Simulation summary

DFT (r2SCAN) run on strontium difluoride (#225), same cell size and shape as HgF2 finished: computed direct band gap = 8.412 eV
r2SCANh run on zinc-blende cadmium monosulfide finished: computed bandgap = 2.2 eV; vs experiment: band gap = 2.4 eV (sphalerite)
PET-OMAD-S (machine-learned potential) run on body-centered cubic elemental potassium, at p = 2 GPa finished: c11 = 6.76 GPa, c12 = 11.01 GPa, c44 = -0.23 GPa; vs experiment: K (Im-3m) at ambient pressure: C12 = 3.2 GPa (single crystal), C44 = 1.88 GPa (single crystal); K (cubic, Im-3m) at ambient pressure: C11 = 3.7 GPa (single crystal, 295 K)
PET-OMAD-S (machine-learned potential) run on Ti3ZrO8 (#21) finished: S-wave velocity of the polycrystalline material = 3.322 km s⁻¹, Debye temperature derived from elastic moduli = 487.7 K